DFT results

DFT-LDA run on UCuAs2 (No. 129) finished: magnetic moment = 0.5 μB/atom [experiment: saturation moment per atom = 0.3175 μB (single crystal, magnetisation)]
GGA-PBEsol run on Zr5NbFe3Zn3 (Cmm2) finished: magnetic moment = 0.1 μB/atom
r²SCAN run on TiFeP (Pnma), (001) surface, 10.1 Å film (remark: doubtful) finished: magnetic moment = 0.3 μB/atom
PBEsol+SOC run on Hf2Co2Au(100) slab (No. 127), 3.5 Å film finished: magnetic moment = 0.3 μB/atom